Computed values

PBE predicts that TiNb2TaC4 (P2/m, #10) (uniaxial strain ε = +3% along [100]) has a mean atomic volume of 11.2 A^3/atom.
MACE-MPA-0 (machine-learned potential) gives Al2CS (P3m1) (-2.4% biaxial strain in the (11-20) plane) a mean atomic volume of 15.1 A^3/atom.
PBEsol predicts that wurtzite SnC (under biaxial strain of -0.75% in the (0001) plane) has a mean atomic volume of 15.8 A^3/atom.
PET-OMat-S (machine-learned potential) gives ordered MgSe0.5Te0.5 (R3m, #160) a mean atomic volume of 30.6 A^3/atom.
GFN1-xTB (tight binding) predicts that CuPt-ordered InP0.5As0.5 (R3m, #160) (under biaxial strain of -1.5% in the (10-10) plane) has a mean atomic volume of 26.8 A^3/atom.
PBE+U gives ilmenite-type MgGeO3 (R-3, #148) a mean atomic volume of 10.3 A^3/atom. When it is measured, the volume is 9.67 Å³/atom (diffraction).
PBEsol predicts that Mg6AuAg (P4/mmm, #123) (P4/mmm site ordering, fraction of unlike pairs = 33%) has a mean atomic volume of 19.1 A^3/atom.
r2SCAN predicts that K2TaNbO6 (P4mm) has a mean atomic volume of 12.8 A^3/atom.
PBEsol predicts that NdMn2Si2 (I4/mmm, #139) has a mean atomic volume of 15.7 A^3/atom. As measured, it has a volume of 16.98 Å³/atom (diffraction).
rSCAN gives Li2NbSe2 (P-4m2, #115) a mean atomic volume of 20.5 A^3/atom.
PET-OMAD-S (machine-learned potential) predicts that InTl2GaSe4 (P2/m) has a mean atomic volume of 25.1 A^3/atom.
r2SCAN+rVV10 predicts that InGa3Se3S (P3m1, #156) (uniaxial strain ε = +1.5% along [0001]) has a mean atomic volume of 25.3 A^3/atom.
rev-vdW-DF2 predicts that ordered W0.25Mo0.75Te2 (Imm2, #44) (uniaxial strain ε = -0.5% along [001]) has a mean atomic volume of 25.3 A^3/atom.
r2SCAN+rVV10 predicts that Cd5SSe3Te (Imm2) has a mean atomic volume of 28.8 A^3/atom.
MACE-MPA-0 (machine-learned potential) gives ordered Ta0.5Nb0.5Si (R-3m, #166) a mean atomic volume of 16.5 A^3/atom.
PBE predicts that Zn4GeBr4 (P-43m) has a mean atomic volume of 28.3 A^3/atom.
CHGNet 0.3.0 (machine-learned potential) gives rutile HfO2 (P42/mnm) a mean atomic volume of 12.7 A^3/atom. Experiment gives HfO2 (P21/c) a volume of 11.53 Å³/atom (diffraction).
MACE-MPA-0 (machine-learned potential) predicts that Zn2InGa3O8 (R-3m, #166) has a mean atomic volume of 11.4 A^3/atom.
PET-OMat-S (machine-learned potential) predicts that Li8GeO6 (P63cm, #185) (uniaxial strain ε = -0.5% along [1-100]) has a mean atomic volume of 9.5 A^3/atom. Experiment gives unstrained Li8GeO6 (P63cm) a volume of 9.37 Å³/atom (diffraction).
PET-OMat-S+D3(BJ) (machine-learned potential) gives tetragonal perovskite PbTiO3 (uniaxial strain ε = +0.8% along [110]) a mean atomic volume of 12.8 A^3/atom. Experimentally, unstrained PbTiO3 (P4mm) has a volume of 12.66 Å³/atom (90 K, diffraction).
PBE gives SrCaFe2O6 (P4/mmm, #123) a mean atomic volume of 11.1 A^3/atom.
PBE gives Zn2TeSe (P3m1) a mean atomic volume of 26.6 A^3/atom.
r2SCAN predicts that BaCaHf2O6 (P4/mmm, #123) has a mean atomic volume of 13.9 A^3/atom.
MACE-MPA-0 (machine-learned potential) predicts that Ba2ZrSnO6 (P4/mmm, #123) (under a pressure of 8 GPa, starting symmetry P4/mmm) has a mean atomic volume of 14.3 A^3/atom.